Within DFT-PBEsol, Fe3NiB2 [Fmm2] is found to have a unit-cell parameter a of 4.164 Å, a unit-cell parameter b of 7.036 Å, a length of lattice vector c of 7.094 Å, a density of 7.920 g/cc and a mean nearest-neighbour (NN) spacing of 2.118 Å.
Within DFT-PBEsol, rhombohedral magnesium silicon arsenide (MgSiAs2) [R-3m] (+3% biaxial strain in the (0001) plane) is found to have a unit-cell parameter a of 3.735 Å, a length of lattice vector c of 19.19 Å, a density of 4.346 g/cc, a mean nearest-neighbour (NN) spacing of 2.628 Å, a minimum first-shell coordination distance d_min of Mg of 2.814 Å and a largest Mg–ligand distance in the first coordination shell of 2.814 Å.
Within DFT-PBEsol, MnFe3Ni12 [P4/mmm] (+1.6% biaxial strain in the (001) plane) is found to have a unit-cell parameter a of 3.551 Å, a length of lattice vector c of 13.72 Å, a density of 8.893 g/cc, a mean nearest-neighbour (NN) spacing of 2.459 Å, a minimum first-shell coordination distance d_min of Ni of 2.446 Å and a largest Ni–ligand distance in the first coordination shell of 2.511 Å.
Within PBE+U, EuNd2Tl3In2 [Cmcm] is found to have a unit-cell parameter a of 10.43 Å, a unit-cell parameter b of 8.437 Å and a length of lattice vector c of 10.67 Å.
monoclinic Zn2HfSnO6 [P2_1/c] (+1.5% biaxial strain in the (010) plane) was studied in DFT-PBEsol, where its unit-cell parameter a equals 5.386 Å, its unit-cell parameter b equals 5.289 Å, its length of lattice vector c equals 9.575 Å, its density equals 7.696 g/cc, its mean nearest-neighbour (NN) spacing equals 2.027 Å and its minimum first-shell coordination distance d_min of Sn equals 2.040 Å.
In2Ga5As7 [R3m] was studied in DFT-PBE, where its unit-cell parameter a equals 4.157 Å, its length of lattice vector c equals 71.35 Å, its density equals 5.144 g/cc, its mean nearest-neighbour (NN) spacing equals 2.511 Å, its minimum first-shell coordination distance d_min of Ga equals 2.481 Å and its largest Ga–ligand distance in the first coordination shell equals 2.529 Å.
Within PBE+D3(BJ), hexagonal MoSbBr [P-6m2] (at 3 GPa) is found to have a unit-cell parameter a of 3.205 Å, a length of lattice vector c of 13.83 Å, a density of 8.033 g/cc, a mean nearest-neighbour (NN) spacing of 2.701 Å, a minimum first-shell coordination distance d_min of Mo of 2.636 Å and a largest Mo–ligand distance in the first coordination shell of 2.766 Å.
Within DFT-PBEsol, monoclinic SnGe3S4 [Pm] (+1% uniaxial strain along [100]) is found to have a unit-cell parameter a of 3.942 Å, a unit-cell parameter b of 7.663 Å, a length of lattice vector c of 5.509 Å, a density of 4.641 g/cc, a mean nearest-neighbour (NN) spacing of 2.552 Å and a minimum first-shell coordination distance d_min of Ge of 2.503 Å.
orthorhombic Fe3Co2Ni7 [Amm2] (+2% uniaxial strain along [001]) was studied in DFT-PBEsol, where its unit-cell parameter a equals 3.417 Å, its unit-cell parameter b equals 14.84 Å, its length of lattice vector c equals 5.046 Å, its density equals 9.038 g/cc, its mean nearest-neighbour (NN) spacing equals 2.444 Å and its minimum first-shell coordination distance d_min of Fe equals 2.436 Å.
TaAs [I41md] was studied in DFT-PBEsol, where its unit-cell parameter a equals 3.432 Å, its length of lattice vector c equals 11.60 Å, its density equals 12.44 g/cc, its mean nearest-neighbour (NN) spacing equals 2.597 Å and its closest interatomic contact involving tantalum equals 2.597 Å. Experimentally, TaAs (I41md) has a = 3.431, c = 11.625 Å.
Within DFT-PBE, monoclinic germania (GeO2) [C2/c] is found to have a unit-cell parameter a of 9.225 Å, a unit-cell parameter b of 5.074 Å, a length of lattice vector c of 9.288 Å, a density of 3.481 g/cc, a mean nearest-neighbour (NN) spacing of 1.753 Å and a ∠(a, c) of the conventional cell of 113.3 deg. As measured, GeO2 (tetragonal, P42/mnm) has a density of 6.24 g/cm³.
Within DFT-PBE, tetragonal La2GaAlO6 [P4/mmm] is found to have a unit-cell parameter a of 3.864 Å, a length of lattice vector c of 7.729 Å, a density of 6.771 g/cc and a mean nearest-neighbour (NN) spacing of 2.071 Å.
Cu3Zn3P4 [P-43m] was studied in DFT-PBEsol, where its unit-cell parameter a equals 5.449 Å, its density equals 5.241 g/cc and its mean nearest-neighbour (NN) spacing equals 2.342 Å.
Within DFT-PBEsol, CdZnSi2O6 [R3] is found to have a unit-cell parameter a of 4.832 Å, a length of lattice vector c of 14.49 Å, a density of 5.609 g/cc, a mean nearest-neighbour (NN) spacing of 1.839 Å, a minimum first-shell coordination distance d_min of Zn of 1.961 Å and a largest Zn–ligand distance in the first coordination shell of 1.961 Å.
tetragonal TaNbC2 [P4/mmm] (-0.75% uniaxial strain along [110]) was studied in DFT-r2SCAN, where its unit-cell parameter a equals 3.154 Å, its length of lattice vector c equals 4.484 Å, its density equals 11.09 g/cc, its mean nearest-neighbour (NN) spacing equals 2.220 Å, its minimum first-shell coordination distance d_min of C equals 2.220 Å and its largest C–ligand distance in the first coordination shell equals 2.242 Å.
orthorhombic InVSe4 [Pmn2_1] (+1.6% biaxial strain in the (001) plane) was studied in PBE+D3(BJ), where its unit-cell parameter a equals 3.520 Å, its unit-cell parameter b equals 6.846 Å, its length of lattice vector c equals 11.13 Å, its density equals 5.962 g/cc, its mean nearest-neighbour (NN) spacing equals 2.520 Å and its minimum first-shell coordination distance d_min of V equals 2.415 Å.
Within DFT-PBEsol, HfZrN2 [P-6m2] (+1.6% uniaxial strain along [1-100]) is found to have a unit-cell parameter a of 3.177 Å, a length of lattice vector c of 5.398 Å, a density of 10.59 g/cc, a mean nearest-neighbour (NN) spacing of 2.254 Å, a minimum first-shell coordination distance d_min of N of 2.248 Å and a largest N–ligand distance in the first coordination shell of 2.300 Å.
hexagonal NbWTe4 [P-6m2] (-2% biaxial strain in the (0001) plane) was studied in rev-vdW-DF2, where its unit-cell parameter a equals 3.529 Å, its length of lattice vector c equals 14.10 Å, its density equals 8.597 g/cc, its mean nearest-neighbour (NN) spacing equals 2.760 Å, its minimum first-shell coordination distance d_min of W equals 2.736 Å and its largest W–ligand distance in the first coordination shell equals 2.736 Å.
SnSiGe2O8 [P2/m] was studied in DFT-PBE, where its unit-cell parameter a equals 4.475 Å, its unit-cell parameter b equals 2.943 Å, its length of lattice vector c equals 9.088 Å, its density equals 5.827 g/cc, its mean nearest-neighbour (NN) spacing equals 1.884 Å and its ∠(a, c) of the conventional cell equals 90.24 deg.
orthorhombic copper gallium oxide (CuGaO2) [Cmc2_1] (-0.8% uniaxial strain along [001]) was studied in rev-vdW-DF2, where its unit-cell parameter a equals 3.204 Å, its unit-cell parameter b equals 5.879 Å, its length of lattice vector c equals 9.917 Å, its density equals 5.877 g/cc, its mean nearest-neighbour (NN) spacing equals 1.887 Å and its minimum first-shell coordination distance d_min of Ga equals 1.837 Å. Measurements on unstrained CuGaO2 (R-3m) find a density of 6.034 g/cm³ (X-ray).
Within DFT-PBE, rhombohedral SnCSi6 [R3m] (+1% biaxial strain in the (0001) plane) is found to have a unit-cell parameter a of 7.597 Å, a length of lattice vector c of 9.294 Å, a density of 3.209 g/cc, a mean nearest-neighbour (NN) spacing of 2.187 Å, a minimum first-shell coordination distance d_min of C of 2.039 Å and a largest C–ligand distance in the first coordination shell of 2.039 Å.
monoclinic Mn2GeMoO7 [Cm] (-3% biaxial strain in the (001) plane) was studied in DFT-PBEsol, where its unit-cell parameter a equals 6.329 Å, its unit-cell parameter b equals 8.465 Å, its length of lattice vector c equals 5.217 Å, its density equals 4.724 g/cc, its mean nearest-neighbour (NN) spacing equals 1.822 Å and its minimum first-shell coordination distance d_min of Ge equals 1.750 Å.
Within DFT-PBEsol, orthorhombic NbMoAs2 [Pmm2] (+1% biaxial strain in the (010) plane) is found to have a unit-cell parameter a of 3.382 Å, a unit-cell parameter b of 3.361 Å, a length of lattice vector c of 5.861 Å, a density of 8.442 g/cc, a mean nearest-neighbour (NN) spacing of 2.569 Å and a minimum first-shell coordination distance d_min of Mo of 2.562 Å.
Within PBE+D3(BJ), NbSSe [P-6m2] (+1% uniaxial strain along [1-100]) is found to have a unit-cell parameter a of 3.380 Å, a length of lattice vector c of 12.18 Å, a density of 5.655 g/cc, a mean nearest-neighbour (NN) spacing of 2.529 Å, a minimum first-shell coordination distance d_min of S of 2.477 Å and a largest S–ligand distance in the first coordination shell of 2.484 Å.